{"compound": "monoclinic Sr2Mg2Au", "space_group": "C2/c", "method": "r2SCAN", "gold electric field gradient (Vzz) [×10²¹ V/m²]": -6.82, "Au-site field-gradient asymmetry parameter": 0.57, "Au NQCC (absolute value) [MHz]": 90.1, "position of the highest-frequency peak in the gold NQR spectrum [MHz]": 47.5}
{"compound": "Sr2RhN", "space_group": "P4/mmm", "method": "r²SCAN+rVV10", "electronic density of states at the Fermi level N(EF) [per eV per atom]": 0.46}
{"compound": "ScMgZn6", "space_group": "Amm2", "method": "r2SCAN", "44 component of the elastic stiffness tensor in Voigt notation [GPa]": 1.7}
{"compound": "monoclinic Cu2GeS3", "space_group": "Cc", "method": "r2SCAN", "m* (hole polaron) [m0]": 0.59}
{"compound": "SrIr2Zn2", "space_group": "I4/mmm", "method": "r2SCAN", "Ir NQCC (absolute value) [MHz]": 204, "position of the highest-frequency peak in the iridium NQR spectrum [MHz]": 102}
{"compound": "CsCl-type TiCo", "observed": "formation enthalpy -82.6 kJ/mol (298 K, direct synthesis calorimetry)", "method": "r²SCAN0", "ΔHf [eV atom⁻¹]": -0.49}
{"compound": "rhombohedral Ba8Pd3Au", "space_group": "R-3m", "system": "197Au Mössbauer effect", "method": "r²SCAN+rVV10", "quadrupole splitting (QS) at the Au site [mm/s]": -0.66, "gold electric field gradient (Vzz) [×10²¹ V/m²]": -6.19, "Au-site field-gradient asymmetry parameter": 0.00}
{"compound": "Mo deposited on Cd2SeTe (001)", "method": "r²SCAN with HSE06 band edges", "remark": "this method failed a lab check: a barrier's change between two contacts on one III–V crystal; this method failed a lab check: a barrier's change between two nitrides or other such compounds on Si or Ge", "ΦBn [eV]": 0.11, "ΦBp [eV]": 0.98}
{"compound": "orthorhombic Sr2Al6O11", "space_group": "Pnnm", "system": "electrons as charge carriers", "method": "HSE06 + spin-orbit coupling", "Seebeck coefficient at 600 K and a carrier concentration of 1e+18 cm⁻³ [μV K⁻¹]": -476, "Seebeck coefficient at 600 K and a carrier concentration of 1e+19 cm⁻³ [μV K⁻¹]": -281, "Seebeck coefficient at 600 K and a carrier concentration of 1e+20 cm⁻³ [μV K⁻¹]": -110}
{"compound": "FePtSe4", "space_group": "C2/m", "method": "r²SCAN + spin-orbit coupling", "Fe orbital moment for magnetization along [−0.02 −0.08 1] [Bohr magnetons]": 0.102, "Fe orbital moment for magnetization along [0.93 0.15 1] [Bohr magnetons]": 0.069}
{"compound": "tetragonal La2PtGa8", "space_group": "P4/mmm", "method": "r2SCAN", "platinum electric field gradient (Vzz) [×10²¹ V/m²]": -2.80, "Pt-site field-gradient asymmetry parameter": 0.00}
{"compound": "low quartz (SiO2)", "system": "Hf atom occupying a Si lattice site, growth conditions most conducive to defect formation", "method": "r²SCAN with HSE06 band edges", "defect formation energy at mid-gap [eV]": 1.77}
{"compound": "Co4Pt", "space_group": "I4/m", "method": "r2SCAN", "cobalt electric field gradient (Vzz) [×10²¹ V/m²]": 0.58, "Co-site field-gradient asymmetry parameter": 0.01, "Co NQCC (absolute value) [MHz]": 5.94, "platinum electric field gradient (Vzz) [×10²¹ V/m²]": 2.51, "Pt-site field-gradient asymmetry parameter": 0.00}
{"compound": "tetragonal Ag2AuSnTe4", "space_group": "I-42m", "method": "r²SCAN+rVV10", "gold electric field gradient (Vzz) [×10²¹ V/m²]": 2.44, "Au-site field-gradient asymmetry parameter": 0.00, "Au NQCC (absolute value) [MHz]": 32.3, "position of the highest-frequency peak in the gold NQR spectrum [MHz]": 16.2}
{"compound": "orthorhombic Fe5IrPt4", "space_group": "Pmmm", "method": "r²SCAN + spin-orbit coupling", "magnetocrystalline anisotropy constant [MJ/m³]": 0.42, "magnetic anisotropy energy (MAE) [meV per magnetic atom]": 0.073}
{"compound": "trigonal Tb2SiI2", "space_group": "P-3m1", "method": "r²SCAN+rVV10 shifted to the HSE06 gap", "remark": "4f levels left out", "direct-transition absorption coefficient α(589 nm) [per μm]": 30}
{"compound": "triclinic TlSrFe2Br8", "space_group": "P1", "method": "r²SCAN+U+rVV10", "net magnetic moment μ [μ_B/atom]": 0.00}
{"compound": "orthorhombic V2Fe3Al3", "space_group": "Immm", "method": "r²SCAN + spin-orbit coupling", "orbital contribution to the V magnetic moment with spins oriented along the c axis [Bohr magnetons]": -0.005}
{"compound": "monoclinic KMnVBr6", "space_group": "C2/c", "method": "r²SCAN + spin-orbit coupling", "Mn orbital moment for magnetization along [0.31 0 1] [Bohr magnetons]": 0.014, "V orbital moment for magnetization along [0.31 0 1] [Bohr magnetons]": -0.027, "orbital magnetic moment of manganese with spins along the b axis [Bohr magnetons]": 0.012}
{"compound": "tetragonal Ti2Ta2Co", "space_group": "I4/mmm", "method": "r²SCAN + spin-orbit coupling", "magnetocrystalline anisotropy constant [MJ/m³]": -0.29, "magnetic anisotropy energy (MAE) [meV per magnetic atom]": -0.14}
{"compound": "orthorhombic HgCd3S4", "space_group": "Pmn21", "method": "r²SCAN + spin-orbit coupling", "undoped electrical conductivity over relaxation time along the a axis at 600 K [×10¹⁸ per Ω m s]": 6.1e-05, "intrinsic b-axis conductivity normalised by the relaxation time τ at 600 K [×10¹⁸ per Ω m s]": 6e-05, "intrinsic σ/τ along c at 600 K [×10¹⁸ per Ω m s]": 6.3e-05}
{"compound": "Y2O2(CN2)", "space_group": "P63/mmc", "method": "r2SCAN", "Fröhlich coupling constant α for holes": 4.84, "hole polaron binding energy [meV]": 342}
{"compound": "orthorhombic Bi2WO6", "space_group": "Pca21", "system": "Cr atom occupying a W lattice site, growth conditions most conducive to defect formation", "method": "r²SCAN with HSE06 band edges", "defect formation energy at mid-gap [eV]": 1.11}
{"compound": "monoclinic C7H19Cl2IrOP2", "space_group": "Pc", "system": "193Ir Mössbauer effect", "method": "r²SCAN+rVV10", "Ir IS vs. Ir metal [mm/s]": 0.59, "quadrupole splitting (QS) at the Ir site [mm/s]": -4.06, "iridium electric field gradient (Vzz) [×10²¹ V/m²]": -25.8, "Ir-site field-gradient asymmetry parameter": 0.35}
{"compound": "hexagonal ZrCo6Ge6", "space_group": "P6/mmm", "method": "r2SCAN", "lowest plasmon energy [eV]": 19.58, "hyperbolic bandwidth [eV]": 0.19}
{"compound": "trigonal BaSi2", "system": "valence-band holes", "method": "HSE06 + spin-orbit coupling", "Seebeck coefficient at 900 K and a carrier concentration of 1e+18 cm⁻³ [μV K⁻¹]": -7, "Seebeck coefficient at 900 K and a carrier concentration of 1e+19 cm⁻³ [μV K⁻¹]": -7, "Seebeck coefficient at 900 K and a carrier concentration of 1e+20 cm⁻³ [μV K⁻¹]": -7, "Seebeck coefficient at 900 K and a carrier concentration of 1e+21 cm⁻³ [μV K⁻¹]": -2}
{"compound": "Ru on Ga2AsP(001)", "method": "r²SCAN with HSE06 band edges", "remark": "this method failed a lab check: a barrier's change between two contacts on one III–V crystal; this method failed a lab check: a barrier's change between two nitrides or other such compounds on Si or Ge", "ΦBp [eV]": 0.76}
{"compound": "Fm-3m PbSe (100) on P43212 Y2Ge2O7 (001)", "method": "r²SCAN+rVV10 with HSE06 band edges", "valence-band edge of the film above that of the substrate [eV]": 3.26, "conduction-band edge of the film above that of the substrate [eV]": -2.42}
{"compound": "ScCoRh2C", "space_group": "P4/mmm", "method": "r²SCAN + spin-orbit coupling", "mL(Co) with spins along the a direction [Bohr magnetons]": 0.016}
{"compound": "Sc4Pd3Ag", "space_group": "P4/mmm", "method": "r2SCAN", "lowest plasmon energy [eV]": 10.96}
{"compound": "orthorhombic Ca2MnGaS5", "space_group": "Cmc21", "method": "r2SCAN", "root-mean-square displacement of gallium atoms along a at 298 K [Å]": 0.087, "rms displacement of Ga along the b axis at 298 K [Å]": 0.105, "Ga c-axis RMS displacement at 298 K [Å]": 0.095, "root-mean-square displacement of sulfur atoms along a at 298 K [Å]": 0.094, "rms displacement of S along the b axis at 298 K [Å]": 0.107, "S c-axis RMS displacement at 298 K [Å]": 0.097}
{"compound": "tetragonal SrMg2PtAu", "space_group": "I4mm", "method": "r2SCAN", "Au NQCC (absolute value) [MHz]": 350, "position of the highest-frequency peak in the gold NQR spectrum [MHz]": 175}